DFT results

According to DFT-PBEsol, Pt2B in P63/mmc has a net moment of 0.00 μB per atom.

At the DFT-r2SCAN level, ThAl4C4 in P-3m1 shows a shear modulus of 113 GPa and a Young's modulus of 272 GPa.

At the r2SCAN's bands fitted to HSE06's (with spin-orbit coupling) level, TlIn3S3 in Pnnm (temperature: 300, bands: hse06, carriers: electrons, doping: 19) shows a band gap of the bands used, in HSE06 with spin-orbit coupling of 1.39 eV.

At the Boltzmann equation in r2SCAN level, ordered Ga0.5Al1.5O3 in Cm (temperature: 300, grain: 20) shows a mean lattice thermal conductivity at 300 K by the Boltzmann equation in r2SCAN of 25.74 W/(m K), a lattice thermal conductivity in its worst direction at 300 K by the Boltzmann equation in r2SCAN of 18.46 W/(m K), a ratio of the best direction's lattice thermal conductivity to the worst's at 300 K by the Boltzmann equation in r2SCAN of 1.92, a mean width of the phonons, as a share of their frequency, at 300 K by the Boltzmann equation in r2SCAN of 0.84 %, a share of the lattice thermal conductivity that is tunnelling between modes at 300 K by the Boltzmann equation in r2SCAN of 1.27 % and a mean lattice thermal conductivity in r2SCAN at 300 K in grains of 20 nm of 8.4 W/(m K).

At the DFT-r2SCAN level, the (01-11) surface of Zr2Nb in P-3m1 shows a work function of 4.04 eV.

At the DFT-r2SCAN level, Ru2OsGa3Al3 in P4/nmm shows a bulk modulus of 189 GPa.

At the revTPSS level, Ag2BeSiSe4 in I-4 shows a calculated least direct gap of 1.55 eV.

According to DFT-r2SCAN, a (0001)-oriented surface of BaCuAg in P-6m2 has a surface energy of 0.78 J/m².

According to r2SCAN+U, TlCo4NbO7 in P63mc has a largest atomic moment of 2.47 μB, a magnetisation of 0.00 T and a lead of parallel spins over the best other order of -46.6 meV per magnetic atom.

At the DFT-r2SCAN level, β-TaON shows a bulk modulus of 292 GPa.

According to a learned potential, harmonic, on a structure that the potential relaxed and DFT didn't, SiO2 in Fddd has a lowest optical phonon at Γ (negative if imaginary) by a learned potential of -70 cm⁻¹, a highest phonon at Γ without the LO shift by a learned potential of 1311 cm⁻¹, a lowest phonon among the waves that double the cell (negative if imaginary) by a learned potential of -65 cm⁻¹, a most imaginary phonon (negative, or 0 if there is none) by a learned potential of -70 cm⁻¹ and a top of the phonon spectrum by a learned potential of 1324 cm⁻¹. When SiO2 (rutile (stishovite), P42/mnm) is measured, the highest zone-centre phonon is 967 cm⁻¹ (Raman scattering).

At the Boltzmann equation in r2SCAN+rVV10 level, Mg3VS4 in I4/mmm (temperature: 300) shows a mean width of the phonons, as a share of their frequency, at 300 K by the Boltzmann equation in r2SCAN of 1.00 % and a share of the lattice thermal conductivity that is tunnelling between modes at 300 K by the Boltzmann equation in r2SCAN of 2.29 %.

According to a learned potential, on a structure that the potential relaxed and DFT didn't, La3BC2Te2 in Pnma has a volume by a learned potential, on a structure that it relaxed and DFT didn't of 23.77 Å³ per atom, a formation energy by a learned potential, on a structure that it relaxed and DFT didn't of -0.953 eV per atom and an energy above rivals by a learned potential, on a structure that it relaxed and DFT didn't of 182 meV per atom.

At the r2SCANh level, TaNbO5 in Cc shows an electronic permittivity of 5.07 and a lowest optical vibration at Γ of 94 cm⁻¹.

At the r2SCAN+U level, Ni17O24 in P2/m shows a shear modulus of 77 GPa and a Young's modulus of 193 GPa.

According to perturbation theory (r2SCAN), K2InGaSn4 in P21 has an electronic permittivity, as AMSET was given it of 19.8.

According to r2SCAN+U, V2SiB2O10 in C2 (temperature: 300) has a lattice thermal conductivity in its best direction at 300 K by the Boltzmann equation in r2SCAN+U of 3.73 W/(m K), a mean lattice thermal conductivity with one isotope of each element at 300 K by the Boltzmann equation in r2SCAN+U of 3.11 W/(m K), a share of the heat-carrying phonons' scattering that is by four-phonon collisions at 300 K by the Boltzmann equation in r2SCAN+U of 39.2 %, a free path beyond which half of the heat is carried at 300 K by the Boltzmann equation in r2SCAN+U of 3.7 nm, a lattice thermal conductivity along a at 300 K by the Boltzmann equation in r2SCAN+U of 3.43 W/(m K) and a lattice thermal conductivity along b at 300 K by the Boltzmann equation in r2SCAN+U of 2.25 W/(m K).

At the DFT-r2SCAN level, a (311)-oriented surface of FeCoB in Fmmm shows a surface energy of 2.56 J/m².

At the DFT-HSE06 level, MgHfS3 in R-3 (wavelength: 248) shows a refractive index at 248 nm on HSE06's bands of 2.29 and a birefringence at 248 nm on HSE06's bands of 0.587.

At the DFT-HSE06 level, WB2P4 in P63/mmc shows a calculated band gap of 0.26 eV.

According to DFT-r2SCAN, YTa3N6 in P21/m has a lattice thermal conductivity in its best direction at 300 K by the Boltzmann equation in r2SCAN of 4.87 W/(m K) and a ratio of the lattice thermal conductivity to the linear expansion at 300 K in r2SCAN of 0.33 MW/m.

At the DFT-r2SCAN level, LiBa2Mg2Ga5N8 in Pm shows a volume of 13.1 Å³ per atom.

At the DFT-r2SCAN level, OsIr2Al2Ge5 in I4/mmm shows a net moment of 0.00 μB per atom.

According to DFT-r2SCAN, CaMgCoH6 in F-43m has a width of the clear window above the lowest plasmon of 0.00 eV, a chroma C* of 25, a lightness L* of 39, a redness a* of 3, a yellowness b* of -25 and a least plasma energy over polarisations of 1.01 eV.

According to r2SCAN with independent particles and HSE06's gap, where absorption reaches 1 per μm, Tl4MgNb2O8 in C2/m (remark: 0.33 eV above the gap) has a photon energy at which absorption reaches 1 per μm of 3.46 eV.

According to DFT-r2SCAN, Ti2Nb3Co4CuGe4Si in I-4m2 has a bulk modulus of 177 GPa.

According to r2SCAN+rVV10, Pd2GeP2Se in P-1 has a net moment of 0.00 μB per atom.

At the DFT-r2SCAN level, W2Si3O12 in C2/c shows an energy of formation of -2.65 eV per atom.

At the r2SCAN+rVV10 level, a (001)-oriented surface of NaCaIn4N4 in P2/m shows a work function of 3.86 eV.

At the r2SCAN+DMFT at 600 K with a fixed double counting, paramagnetic, with an assumed rate for phonons level, Fe3Ag3Zn2 in P4/mmm (double counting: fixed, bands: r2scan, kelvin: 600) shows a paramagnet's resistivity at 600 K by DMFT of 82 μΩ cm and a paramagnet's Seebeck coefficient at 600 K by DMFT of 1 μV/K.

At the DFT-HSE06 level, Tl4GaSi3Te9 in R-3m shows a calculated band gap of 0.73 eV.

According to SCAN, BaPbMnTcO6 in F-43m has a volume of 12.1 Å³ per atom.